DFT results

Crystal	Symmetry	Case	Functional	Remark	Result	measured
strontium tungstate	P2/c	-	GGA-PBEsol	without LO-TO splitting	highest optical phonon frequency at Γ 891 1/cm	SrWO4 (I41/a): highest zone-centre phonon = 921 cm⁻¹ (room-temperature Raman scattering)
ZnLiNaSeS	Cm	-	DD-r²SCANH	-	computed bandgap energy 3.34 eV	-
ullmannite-type BiIrS	-	-	LDA	-	computed bandgap energy 0.71 eV	-
Ga<sub>3</sub>AlIn<sub>2</sub>P<sub>6</sub>	P1	-	PBE0	-	computed bandgap energy 2.96 eV	-
Cu<sub>4</sub>Mg<sub>4</sub>As<sub>3</sub>P	I4mm	-	MACE-MPA-0 (machine-learned potential)	-	polycrystalline shear wave velocity 2.529 km/s; Debye temperature from elastic wave velocities 332.6 K	-
Al<sub>3</sub>In<sub>3</sub>Sb<sub>5</sub>As	P3m1	-	r²SCAN	without LO-TO splitting	highest optical phonon frequency at Γ 346 1/cm	-
BaTa2O6	P-31m	-	HSE06	-	computed minimum vertical band gap 6.125 eV	BaTa2O6 (tetragonal, P4/mbm): band gap = 3.8 eV
Ag<sub>2</sub>LaGeSi	I4mm	-1.2% biaxial strain in the (001) plane	r²SCAN	without LO-TO splitting	highest optical phonon frequency at Γ 349 1/cm	-
Al<sub>2</sub>In<sub>3</sub>AsSb<sub>4</sub>	R3m	at 1 GPa	r²SCAN	without LO-TO splitting	highest optical phonon frequency at Γ 356 1/cm	-
rhombohedral lanthanum aluminate	R-3c	-4.5% biaxial strain in the (0001) plane, other dimensions held	vdW-DF-cx	-	energy relative to the unstrained structure 75.41 meV atom⁻¹; average in-plane stress (tensile positive) -27.49 GPa	-
Hg<sub>2</sub>Au<sub>2</sub>Ba<sub>3</sub>As<sub>4</sub>	P-3m1	-	revPBE0	-	computed minimum vertical band gap 0.855 eV	-
tantalum pentoxide	Cmmm	started as Cmmm	HSE06	-	lattice constant a 3.836 Å; unit-cell edge length b 13.02 Å; lattice constant c 3.849 Å; density 7.634 g/cm3; mean NN distance 1.931 Å; shortest interatomic distance involving Ta 1.897 Å	Ta2O5 (phase not stated): density = 8.2 g/cm³ (given as specific gravity)
Al<sub>3</sub>RhIr<sub>2</sub>	Cmmm	-	GGA-PBEsol	without LO-TO splitting	highest optical phonon frequency at Γ 365 1/cm	-
MoMgSe<sub>4</sub>	C2/c	+1.5% biaxial strain in the (010) plane	rVV10	without LO-TO splitting	highest optical phonon frequency at Γ 311 1/cm	-
VNa<sub>3</sub>H<sub>6</sub>	R-3	-	r²SCAN	doubtful: the run may have ended in a false, metastable or unconverged electronic or spin state	density of states within about 0.2 eV of the Fermi energy 0.532 states/eV per atom; spin polarisation near the Fermi level 100 %	-
CsO<sub>4</sub>Br	F-43m	-	LDA	-	lowest zone-centre optic mode frequency (negative when imaginary) 33.84 1/cm	-
Zn<sub>3</sub>CdSe<sub>3</sub>Te	Pmm2	+1.2% uniaxial strain along [010]	GGA-PBEsol	-	cell volume per atom 25.2 Å^3/atom	-
TaNbAs2P2	P1	-	SevenNet-0 (machine-learned potential)	-	cell volume per atom 17.5 Å^3/atom	-
Zn<sub>3</sub>Cd<sub>2</sub>S<sub>2</sub>Se<sub>3</sub>	Imm2	-2.25% uniaxial strain along [010]	GGA-PBEsol	doubtful	ε<sub>s</sub> 10.4	-
vacancy-ordered double perovskite cesium tellurium chloride	-	-	WC	-	cell volume per atom 31.9 Å^3/atom	volume = 31.69 Å³/atom (diffraction)
Ta5VN6	P-6	-	r²SCAN	-	density 13.04 g/cm3; mean NN distance 2.067 Å; lattice constant a 5.161 Å; lattice constant c 5.740 Å; average nearest-neighbor distance at the 6-coordinate V site 2.121 Å	-
Mg<sub>2</sub>Cd<sub>2</sub>SeTe<sub>3</sub>	R3m	-	PBEsol0+SOC	-	cell volume per atom 31.7 Å^3/atom	-
Sr<sub>2</sub>SI<sub>2</sub>	R-3m	-	rVV10	without LO-TO splitting	highest optical phonon frequency at Γ 214 1/cm	-
Sc<sub>2</sub>AsS	R-3m	-	GGA-PBEsol	without LO-TO splitting	highest optical phonon frequency at Γ 308 1/cm	-